Calculated properties

* Hg$_3$As$_2$Cl$_2$ (P$\bar{1}$): QSGW computed energy band gap 1.8 eV
* NaPbIrH6 (F-43m): LC-ωPBE computed energy band gap 7.6 eV
* 15R-SiC (R3m), +1.6% equibiaxial strain in (11$\bar{2}$0): DD-PBE0 computed energy band gap 2.7 eV; vs experiment: unstrained SiC (15R, R3m): band gap = 3.0 eV (indirect)
* CdBi$_2$HfO$_6$ (R3), keeping the MgBi$_2$HfO$_6$ lattice: r2SCAN+D3(BJ)-ATM computed energy band gap 3.4 eV
* TiS$_2$ (Pbcn): MGGAC computed energy band gap 0.8 eV; vs experiment: TiS2 (C6, P-3m1): optical gap = 0.7 eV (298 K, Ti1+xS2, x near 0)
* GaNbO$_4$ (F$\bar{4}$3m): r2SCANh computed energy band gap 6.4 eV
* HfZr3Zn4 (Im-3m): HSE06 computed energy band gap 0.0 eV
* Li$_2$MgZnH$_6$ (R3), at a pressure of 3 GPa: HSE06 computed energy band gap 3.8 eV
* HgHfCl$_6$ (R$\bar{3}$), uniaxial [0001] strain of +1.5%: r2SCAN computed energy band gap 2.5 eV
* Ca$_2$CdC$_3$N$_6$ (C2/m): DSH computed energy band gap 5.4 eV
* BaHfV$_2$O$_8$ (P$\bar{3}$m1), +2% (10$\bar{1}$0) biaxial strain, out-of-plane dimension fixed: LDA computed energy band gap 3.0 eV
* ordered Al$_2$Se$_{0.5}$S$_{2.5}$ (Cm): HSE06+D3(BJ) computed energy band gap 2.0 eV
* alpha-B (R$\bar{3}$m), +2.4% (0001) biaxial strain, out-of-plane dimension fixed: PBEsol computed energy band gap 1.7 eV; vs experiment: unstrained B (phase not stated): band gap = 1.55 eV (298 K)
* Ir$_4$Ni (R$\bar{3}$m): HSE06 computed energy band gap 0.0 eV
* LaSeF (P$\bar{6}$m2): DD-r2SCANH+SOC computed energy band gap 2.5 eV; vs experiment: LaSeF (P4/nmm): band gap = 2.2 eV
* Rb$_2$K$_2$BeAsP (R3m), uniaxial [11$\bar{2}$0] strain of -2%: HSE06 computed energy band gap 1.5 eV
* Lu$_6$N$_3$S$_2$O (C2/m): HSE12s+SOC computed energy band gap 0.0 eV
* LuBiO3 (R-3), at 2 GPa: PBE0 computed energy band gap 4.3 eV
* GaBPSb (I212121): B3PW91 computed energy band gap 1.2 eV
* MgCdTe2 (P-4m2): HSE06 computed energy band gap 2.3 eV
* La$_2$Pb$_2$SO$_3$Cl$_2$ (Pm): HSE12 computed energy band gap 3.9 eV
* Be$_2$ZnHgS$_4$ (P$\bar{4}$2m), +1% (001) biaxial strain, out-of-plane dimension fixed: HSE06 computed energy band gap 2.9 eV
* monoclinic SSc4SeTe4 (Pm): LDA computed energy band gap 0.3 eV
* Nb$_2$MoAl (P4$_2$/mmc), keeping the V$_2$MoAl lattice: HSEsol computed energy band gap 0.0 eV